DFT results

| formula | symmetry | system | functional | remark | result | experiment |
|---|---|---|---|---|---|---|
| F7Hg2MnNa | Imma | - | r2SCAN | - | net magnetization 0.00 Bohr magnetons per atom | - |
| AlB5P6 | P-6m2 | - | PBE+D4 | doubtful: it includes the strain energy of another functional's geometry | formation energy from the elements 0.34 eV per atom | - |
| FeMnNi9Pt | Amm2 | +1.5% [100] uniaxial strain | PBEsol | - | maximum first-shell bond length around nickel 2.579 angstrom | - |
| P4Ta3V | Pmm2 | - | PET-OMat-S (machine-learned potential) | - | softest optical mode frequency at q = 0 (negative if unstable) 115.2 cm-1 | - |
| BiNbSe4 | P-6m2 | - | PET-MAD-S 1.6 (machine-learned potential) | doubtful: it includes the strain energy of another functional's geometry | formation energy from the elements -0.40 eV per atom | - |
| fcc elemental iron | - | - | PBE | doubtful | net magnetization 1.02 Bohr magnetons per atom | Fe (fcc, Fm-3m): saturation moment per atom = 2.5 μB (film, metastable fcc, epitaxial, high-spin, lattice constant 3.65 A) |
| MoPtSeTe3 | P3m1 | - | MACE-MPA-0 (machine-learned potential) | doubtful: it includes the strain energy of another functional's geometry | formation energy from the elements -0.16 eV per atom | - |
| copper zinc tin sulfide | I-42m | - | PET-MAD-S 1.6 (machine-learned potential) | - | bulk modulus 73 GPa | Cu2ZnSnS4 (ordered kesterite, I-4): bulk modulus = 74 GPa (300 K, high-pressure powder XRD) |
| Li2Nb2O7Sr | Cmcm | -1.5% [010] uniaxial strain | PBEsol | doubtful | hole conductivity effective mass (directional harmonic mean) 2.628 mₑ | - |
| Cl6PRbSn2 | P4/mmm | - | PET-OMat-S (machine-learned potential) | - | single-crystal elastic constant C44 5.51 GPa | - |
| tetragonal O3PbV | - | spins antiparallel between neighbouring (110) planes | PBEsol | - | net magnetization 0.00 Bohr magnetons per atom | - |
| MgCr2O4 | I41/amd | +3% biaxial strain in the (001) plane, other dimensions held | PBEsol | - | hole conductivity effective mass (directional harmonic mean) 2.320 mₑ; highest spin moment of any atom 2.740 μ_B; energy relative to the unstrained structure 22.36 meV atom⁻¹; average in-plane normal stress (+ tensile, − compressive) 11.45 GPa | unstrained MgCr2O4 (I41/amd): ordered moment = 2.08 μB (for Cr, neutron diffraction) |
| KSn2AsBr2 | P-6m2 | - | PBEsol | - | atomic volume 29.9 Å³/atom | - |
| Ge2NiPd2Pt | P-4m2 | - | MACE-MPA-0 (machine-learned potential) | - | softest optical mode frequency at q = 0 (negative if unstable) 72.55 cm-1 | - |
| ordered Zr0.5Ti0.5Si2 | F222 | shear strain of +3.38% between the [010] and [100] directions | r2SCAN | - | near-Fermi-level density of states (DOS, window half-width ≈ 0.2 eV) 0.340 states/eV per atom | - |
| ordered In0.5Ga0.5AlO3 | R3 | biaxial ε_∥ = +1.2%, (0001) plane | PBE | - | theoretical energy gap 2.84 eV | - |